DFT results

1. ordered Cd0.5Zn0.5S (No. 156): GLLB-SC hole conductivity effective mass (directional harmonic mean) 0.525 m₀
2. RuCoNi2Si8 (No. 8), +1% uniaxial strain along [100]: PBEsol maximum first-shell bond length around cobalt 2.337 Å, mean transverse normal strain -0.278 %
3. NbMoPt6 (P-6m2): SevenNet-0 (machine-learned potential) min. optical phonon freq. at Γ (imag. as negative) 47.81 1/cm
4. Sc2InAlO6 (P-6m2): PBE0 computed E_gap 4.83 eV
5. cubic perovskite BaZrO3: optB88-vdW (remark: doubtful) hole conductivity effective mass (directional harmonic mean) 1.221 m₀
6. SnO2 (No. 154): rev-vdW-DF2 computed E_gap 1.62 eV [measured: SnO2 (P42/mnm): band gap 3.6 eV (n-type)]
7. Mn2Cu3 (No. 12), +3% biaxial strain in the (001) plane: PW91 mean density of states in a window of roughly ±0.2 eV centred on EF 0.697 states/eV per atom, spin polarisation near the Fermi level -25.58 %, largest atomic spin magnetic moment 3.035 μ_B
8. AlNbC2 (No. 174): PET-OMat-S (machine-learned potential) elastic modulus C11 171.6 GPa, elastic modulus C12 155.1 GPa, elastic modulus C13 131.0 GPa, elastic modulus C33 404.9 GPa, elastic modulus C44 -57.99 GPa
9. YZr (No. 187): PET-MAD-S 1.6 (machine-learned potential) (remark: without LO-TO splitting) highest Γ-point phonon frequency 154 1/cm
10. W (Im-3m), +2% biaxial strain in the (001) plane: PBE volume 16.4 A^3/atom [measured: unstrained W (Im-3m): volume 15.85 Å³/atom (298 K, diffraction)]
11. In2GaAs3 (Imm2): r²SCAN min. optical phonon freq. at Γ (imag. as negative) 55.67 1/cm
12. spinel CdCr2Se4 (No. 227): MACE-MPA-0 (machine-learned potential) formation energy from the elements -0.57 eV atom⁻¹